DFT results

| Crystal | Space group | System | Functional | Remark | Result | experiment |
|---|---|---|---|---|---|---|
| β-FeB | Pnma, no. 62 | (001) surface, 7.9 Å slab | PBE | - | density of states N(E) averaged over approximately EF ± 0.2 eV 0.646 states/eV per atom; spin polarization P close to the Fermi level -38.85 %; largest local magnetic moment (spin contribution) 1.892 μ_B | - |
| 4H-SnS2 | P63mc | sheet, 2 layers | PET-OMAD-S+D3(BJ) (machine-learned potential) | - | cleavage energy Ecl 0.52 J m⁻² | - |
| CrFeO3 | R32, no. 155 | - | SCAN | - | largest local magnetic moment (spin contribution) 3.979 μ_B | - |
| ordered Hf0.5Ti0.5Si1.5Ge0.5 | Cm, no. 8 | Mo dopant on a Ti site (site 1 of 2), substitution level 1/4 | r2SCAN+rVV10 | - | density of states N(E) averaged over approximately EF ± 0.4 eV 0.350 states/eV per atom | - |
| NiSi | Pmmn, no. 59 | - | PBEsol | - | density of states N(E) averaged over approximately EF ± 0.2 eV 0.277 states/eV per atom; average vF 5.804 10⁵ m/s | - |
| CoCu2 | C2/m | (110) surface, 9.4 Å film | PBEsol | - | E_vac − EF 4.35 eV | - |
| β-Sn3N4 | P63/m | (0001) surface, 5.2 Å film | PBEsol | - | specific surface energy 1.72 J m⁻² | - |
| RuIr | P-6m2, no. 187 | (11-20) surface, 5.5 Å slab | PBE | - | E_vac − EF 4.73 eV | - |
| CdCl2 | R-3m | sheet, 5 layers | PBE+D3(BJ) | - | electron effective mass 0.38 m_e | - |
| GeSb2Se2Te2 | R3m, no. 160 | two-dimensional crystal, number of layers: 1 | rev-vdW-DF2 | doubtful | electron affinity χ 4.94 eV | - |
| Fe2Ni | Immm, no. 71 | (010) surface, 5.1 Å slab | r2SCAN | - | E_vac − EF 4.44 eV | - |
| La2FeO2S2 | C2/m, no. 12 | - | PBEsol | - | net spin moment 0.57 Bohr magnetons per atom | - |
| FeMn | Pm-3m | (110) surface, 5.9 Å film | LDA | - | E_vac − EF 5.29 eV | - |
| Pt2CuAl6 | I4/mmm, no. 139 | (100) surface, 8.3 Å slab | PBE | - | mean NN distance 2.506 Å; z_max − z_min of the slab's atomic positions 6.295 Å; min. internuclear distance 2.485 Å | - |
| TiNb4AlC2 | P-6m2, no. 187 | (11-20) surface, 7.7 Å slab | vdW-DF-cx | - | density of states N(E) averaged over approximately EF ± 0.2 eV 0.757 states/eV per atom | - |
| SnMoS4 | Cm | - | PET-OMAD-S (machine-learned potential) | doubtful: it includes the strain energy of another functional's geometry | ΔEf -0.38 eV per atom | - |
| 211 MAX phase Nb2AlC | - | (10-10) surface, 5.4 Å slab | PBE | - | mean NN distance 2.293 Å; z_max − z_min of the slab's atomic positions 5.779 Å; min. internuclear distance 2.146 Å | - |
| ThSi2 | I41/amd | (110) surface, 4.3 Å film | r2SCAN | - | mean NN distance 2.622 Å; z_max − z_min of the slab's atomic positions 3.057 Å; min. internuclear distance 2.360 Å | - |
| Janus SnSSe | P3m1, no. 156 | two-dimensional crystal, number of layers: 1 | LDA | - | electron effective mass 0.34 m_e | - |
| SiGe3N4O2 | P1 | - | MACE-MPA-0 (machine-learned potential) | - | ΔEf -0.91 eV per atom | - |
| ordered Cd0.5Zn0.5S | P3m1, no. 156 | (11-20) surface, 3.9 Å slab | RPBE | - | valence band maximum below the vacuum level 6.15 eV | - |
| SnBiSbTe4 | R3m, no. 160 | two-dimensional crystal, 2L | rev-vdW-DF2 | - | cleavage energy Ecl 0.36 J m⁻² | - |
| 1T-Li2MnO2 | - | (0001) surface, 5.2 Å slab | SevenNet-l3i5 (machine-learned potential) | - | specific surface energy 0.53 J m⁻² | - |
| Ni2B | I4/mcm | C substituting for B, 1 in 8 | WC | - | density of states N(E) averaged over approximately EF ± 0.4 eV 0.658 states/eV per atom | - |
| Li3Sb | Fm-3m, no. 225 | (110) surface, 4.6 Å slab | PBEsol | - | theoretical band gap 0.53 eV | bulk Li3Sb (β, Fm-3m): band gap = 1.25 eV |
| Nb2AsP | Cm | (010) surface, 6.8 Å film | LDA | doubtful: it includes the strain energy of another functional's geometry | specific surface energy 2.79 J m⁻² | - |
| MnNbAs2 | P-3m1, no. 164 | - | MACE-MPA-0 (machine-learned potential) | without LO-TO splitting | highest Γ-point phonon frequency 236 1/cm | - |
| ordered Mg0.5Cd0.5S0.25Se0.25Te0.5 | Pmm2, no. 25 | - | LDA | - | electron effective mass 0.12 m_e | - |
| In3GaP4 | R3m | neutral Ga vacancy, 32-atom cell | r2SCAN | doubtful: the moment doesn't fit the electron count, so bands are partly filled on this k-mesh | theoretical maximum gap around the Fermi energy 0.632 eV; theoretical energy of the lowest unoccupied state relative to the highest occupied state 0.000 eV | In0.75Ga0.25P (P63mc): band gap = 1.6 eV (nanostructure, 10 K, photoluminescence assigned to band-to-band emission) |
| In2PSb | R3m | (11-20) surface, 6.7 Å film | PBE | - | specific surface energy 0.42 J m⁻² | - |
| Co2Cu | P-3m1, no. 164 | (10-10) surface, 4.3 Å slab | PBEsol | - | net spin moment 1.17 Bohr magnetons per atom | - |
| ZnNiTe2 | P-3m1, no. 164 | (10-10) surface, 11.0 Å slab | r2SCAN | - | E_vac − EF 4.88 eV | - |